Simulation summary

With PET-MAD-S 1.6 (machine-learned potential), we obtain for tetragonal MgCuCaSi2 in I-4m2, tetragonal a mean atomic volume of 18.5 Å³ per atom.
With DFT (r2SCAN), we obtain for trigonal SnSi2Ge3 in P3m1, trigonal a mean atomic volume of 23.6 Å³ per atom.
With MS0, we obtain for tetragonal CuNiIr in I4mm, tetragonal (at 10 GPa) a mean atomic volume of 11.4 Å³ per atom.
With DFT-PBEsol, we obtain for monoclinic NaO2Cl in C2/c, monoclinic a mean atomic volume of 15.0 Å³ per atom.
Calculations on HfCo5 in Cmmm with DFT-PBEsol yield a mean atomic volume of 11.7 Å³ per atom.
Calculations on MgSiF6 in Fm-3m with DFT-PBEsol yield a mean atomic volume of 12.4 Å³ per atom.
Calculations on BaPdZn2Ga in Imm2 (at 2 GPa) with BEEF-vdW yield a mean atomic volume of 22.0 Å³ per atom.
With hybrid DFT (HSE06), we obtain for Ru2As3Bi in Pm a mean atomic volume of 18.2 Å³ per atom.
With SOGGA, we obtain for tetragonal WZn2MgN4 in I-42m, tetragonal a mean atomic volume of 12.2 Å³ per atom.
Calculations on monoclinic AlGa2LaSb4 in C2/m, monoclinic with MACE-MPA-0 (machine-learned potential) yield a mean atomic volume of 26.4 Å³ per atom.
Calculations on rhombohedral SrSbO3 in R-3, rhombohedral with BEEF-vdW yield a mean atomic volume of 14.9 Å³ per atom.
Calculations on tetragonal PtLa2 in I4/mcm, tetragonal with r²SCAN+rVV10 yield a mean atomic volume of 29.0 Å³ per atom.
With PET-OMAD-S (machine-learned potential), we obtain for orthorhombic AlGaB2N4 in Amm2, orthorhombic a mean atomic volume of 8.2 Å³ per atom.
With HSEsol, we obtain for tetragonal Zn4SeSPo2 in I-4, tetragonal (+3% uniaxial strain along [110]) a mean atomic volume of 25.6 Å³ per atom.
Calculations on tetragonal PtWV6 in I4/mmm, tetragonal with DFT (r2SCAN) yield a mean atomic volume of 13.6 Å³ per atom.
With DFT-PBEsol, we obtain for trigonal HgMgTe2 in P3m1, trigonal (at 2 GPa) a mean atomic volume of 32.5 Å³ per atom.
Calculations on NbRu5 in P-62m with AM05 yield a mean atomic volume of 13.9 Å³ per atom.
Calculations on trigonal SrMg2S3 in P-3m1, trigonal with DFT (LDA) yield a mean atomic volume of 19.9 Å³ per atom.
With HSE03, we obtain for tetragonal RbClF in I4/mmm, tetragonal a mean atomic volume of 25.7 Å³ per atom.
With DFT-PBEsol, we obtain for tetragonal InCuSiS4 in I-4, tetragonal a mean atomic volume of 21.2 Å³ per atom.
Calculations on trigonal Zn3MgSe2Te2 in P3m1, trigonal (at 6 GPa) with DFT-PBEsol yield a mean atomic volume of 23.9 Å³ per atom.
Calculations on trigonal Zr4Ta2C3 in P3m1, trigonal with DFT (r2SCAN) yield a mean atomic volume of 16.0 Å³ per atom.
With r²SCAN+D3(BJ), we obtain for tetragonal Zn2SeTe in P-4m2, tetragonal (+1.5% uniaxial strain along [001]) a mean atomic volume of 25.3 Å³ per atom.
Calculations on hexagonal InN (+3% uniaxial strain along [1-100]) with PBEsol+D3 yield a mean atomic volume of 15.8 Å³ per atom. In experiments on unstrained InN (P63mc), the volume is 15.39 Å³/atom (diffraction).
Calculations on B2 AuMg in Pm-3m (+2.25% biaxial strain in the (001) plane) with SOGGA yield a mean atomic volume of 17.3 Å³ per atom. As measured, unstrained AuMg (Pm-3m) has a volume of 17.31 Å³/atom (diffraction).
With PET-OMat-S+D3(BJ) (machine-learned potential), we obtain for tetragonal Al3CuP2Se2 in P-4m2, tetragonal a mean atomic volume of 20.7 Å³ per atom.
Calculations on Zn3Si in Pmm2 with hybrid DFT (HSE06) yield a mean atomic volume of 15.7 Å³ per atom.
With WC, we obtain for tetragonal Cu3Ge in I4/mmm, tetragonal a mean atomic volume of 12.4 Å³ per atom.
Calculations on SrTiF5 in C2/c (at 3 GPa) with PET-OMat-S (machine-learned potential) yield a mean atomic volume of 16.2 Å³ per atom.
With hybrid DFT (HSE06), we obtain for YLu3Co4C4 in I-42m (remark: doubtful) a mean atomic volume of 15.1 Å³ per atom.
With DFT (LDA), we obtain for orthorhombic HgCd2STe2 in Imm2, orthorhombic a mean atomic volume of 30.1 Å³ per atom.
Calculations on rhombohedral SnCdAsSb in R3m, rhombohedral (+1.5% uniaxial strain along [0001]) with DFT (r2SCAN) yield a mean atomic volume of 32.0 Å³ per atom.